DFT results

Compound  Symmetry  Functional  Remark  Result  experiment
rock-salt InN  Fm-3m  PBE  without LO-TO splitting  highest phonon wavenumber at q = 0 (without LO–TO splitting) 243 cm⁻¹  InN (F-43m): highest zone-centre phonon = 457 cm⁻¹ (film, Raman scattering)
Ru3CoSi8  Pmmm  RPBE  doubtful: it includes the strain energy of another functional's geometry  ΔH_f -0.28 eV per atom  -
SiSn  P63/mmc  HSE06  -  calculated E_g 0.85 eV  -
VW3Ta2C6  Cm  PET-OMat-S (machine-learned potential)  -  lowest optical phonon frequency at Γ (imaginary shown as negative) 124.0 cm⁻¹  -